Q: What does rev-vdW-DF2 give for ZrPbCSe (R3m, No. 160)?
A: The volume is 23.3 A^3/atom.

Task: estimate the PET-OMAD-S (machine-learned potential) result for Hg2SSe (P-4m2, No. 115).
Answer: volume 27.0 A^3/atom

Q: What does DFT-LDA give for In2KCP (P4mm, No. 99) (remark: doubtful: it relaxed to a cell whose proportions differ from the given one's by over 8%)?
A: The volume is 24.1 A^3/atom.

Task: estimate the MACE-MPA-0 (machine-learned potential) result for AlYO3 (Cc, No. 9).
Answer: volume 15.3 A^3/atom
In experiments on AlYO3 (P63/mmc), the volume is 12.34 Å³/atom (diffraction).

Task: estimate the PET-OMat-S (machine-learned potential) result for NiCoFe2B4 (Pm, No. 6) (biaxially strained by +2% in the (001) plane).
Answer: volume 8.0 A^3/atom

Task: estimate the GGA-PBE result for 4H-ZnS (initial space group P63mc, form 1).
Answer: volume 20.2 A^3/atom
Measurements on it find a volume of 19.81 Å³/atom (4-layer polytype, diffraction).

Task: estimate the GGA-PBE result for Al6P5As (P-4m2, No. 115) (at 2 GPa).
Answer: volume 20.8 A^3/atom

Task: estimate the SevenNet-l3i5 (machine-learned potential) result for HgNdMgNa (F-43m, No. 216) (uniaxial strain ε = +1% along [001]) (remark: not the ground state).
Answer: volume 27.1 A^3/atom

Q: What does GGA-PBE give for VTa4CN4 (Cm, No. 8) (uniaxial strain ε = +3% along [001])?
A: The volume is 10.8 A^3/atom.

Q: What does WC give for GeSb2Te4 (R-3m, No. 166)?
A: The volume is 29.6 A^3/atom.

Task: estimate the GGA-PBEsol result for ScLaCaO4 (I4mm, No. 107).
Answer: volume 14.4 A^3/atom

Task: estimate the SevenNet-l3i5 (machine-learned potential) result for ilmenite-type TaLiO3 (R-3, No. 148).
Answer: volume 11.6 A^3/atom
When TaLiO3 (R3c) is measured, the volume is 10.56 Å³/atom (diffraction).